We ran r2SCAN meta-GGA on a (112)-oriented Li₂HgHfF₈ surface (I-4, No. 82) and found that its surface energy is 0.49 J/m2.

When Hf at the Mg position in beta-magnesium molybdate (C2/m, No. 12) is calculated with the study of a defect (r2SCAN, against HSE06's band edges), the defect formation enthalpy at mid-gap EF under the growth conditions most favourable to the defect is 0.13 eV.

When ZnC₄H₂O₄·2H₂O (Cc, No. 9) is calculated with r2SCAN+rVV10, the D_calc is 2.36 g/cm^3, the E_compound − E_competing phases is 137 meV per atom and the cohesion energy is 4.65 eV atom⁻¹.

When a (10-10)-oriented YMg₂Cu₉ surface (P6₃/mmc, No. 194) is calculated with r2SCAN meta-GGA, the WF is 3.83 eV.

We ran r2SCAN meta-GGA on a (10-13)-oriented LiMgPt₂Al₂ surface (P-3m1, No. 164) and found that its WF is 4.04 eV.

When a (001)-oriented Hf₁₁N₁₂ surface (P-1, No. 2) is calculated with r2SCAN meta-GGA (remark: on (001), O next to Hf, H to N), the dissociative chemisorption energy of H₂O with fragments on neighbouring sites at the r²SCAN level is -1.27 eV.

We ran r2SCAN meta-GGA on strontium metaborate (Pbcn, No. 60) and found that its net magnetization is 0.00 Bohr magnetons per atom.

We ran r2SCAN+rVV10 on cesium thiocyanate (Pnma, No. 62) and found that its volume per atom is 25.4 Å^3/atom. In experiments on it, the volume is 26.31 Å³/atom (diffraction).

We ran r2SCAN meta-GGA on ZrZn₁₁ (I4₁/amd, No. 141) and found that its formation enthalpy is -0.12 eV atom⁻¹.

When the (-113) surface of ZnSnF4 (P-1) is calculated with r2SCAN+rVV10 (remark: perhaps lowered by a distortion), the surface energy is 0.44 J/m2.

We ran r2SCAN meta-GGA on the (10-14) surface of geikielite (magnesium titanate) (R-3, No. 148) and found that its ionization potential is 7.20 eV.

When a (112)-oriented Pt₃Cu₃Al₂ surface (Pmmm, No. 47) is calculated with r2SCAN meta-GGA, the hydrogen adsorption energy calculated with the r²SCAN functional is -0.53 eV, the r2SCAN-calculated adsorption energy E_ads for CO is -1.39 eV and the r2SCAN adsorption energy of H relative to that of CO is 0.86 eV.